compound & symmetry & system & functional & remark & V/N [Å³ per atom] & observed \\
\hline
SrHf$_{5}$ & No. 10 & uniaxially strained by +1.5% along [010] & PET-OMAD-S (machine-learned potential) & - & 24.1 & - \\
GeSi$_{3}$O$_{8}$ & No. 81 & +2.4% (001) biaxial strain & rigid-ion Morse (force field) & doubtful & 18.2 & - \\
CrO$_{3}$ & No. 40 & - & PBE+D3(BJ) & - & 14.6 & volume = 14.71 Å³/atom (diffraction) \\
In$_{2}$CuSn & No. 225 & - & PBEsol & - & 22.2 & - \\
orthorhombic tridymite (SiO$_{2}$) & No. 20 & uniaxially strained by +4.5% along [010] & Tersoff (force field) & - & 15.7 & unstrained SiO2 (C2221): volume = 15.08 Å³/atom (diffraction) \\
PdNi$_{3}$GeSi$_{3}$ & No. 6 & - & MACE-MPA-0 (machine-learned potential) & - & 13.2 & - \\
NiBi$_{2}$ & No. 12 & -1.6% (001) biaxial strain & SevenNet-0 (machine-learned potential) & - & 23.6 & - \\
Cu2CoSnTe4 & C2 & - & PBE & - & 28.4 & - \\
KScNb2O6 & P4/mmm & - & MACE-MPA-0 (machine-learned potential) & - & 13.0 & - \\
KCo$_{2}$As$_{2}$ & No. 139 & - & PBEsol & - & 18.7 & - \\
Li6CoCl8 & Fm-3m & -3.6% biaxial strain in the (001) plane & PET-OMat-S (machine-learned potential) & - & 17.4 & unstrained Li6CoCl8 (Fm-3m): volume = 17.99 Å³/atom (diffraction) \\
Mn$_{2}$Ni$_{2}$N & No. 65 & at a pressure of 6 GPa & MACE-MPA-0 (machine-learned potential) & - & 10.6 & - \\